Simulation summary

- Pt (space group Fm-3m), at 6 GPa: PBE volume 15.3 Å³ per atom [experiment: Pt (Fm-3m) at ambient pressure: volume 15.09 Å³/atom (diffraction)]
- Nb-W compound NbW (space group Pm-3m, no. 221): PBE volume 16.9 Å³ per atom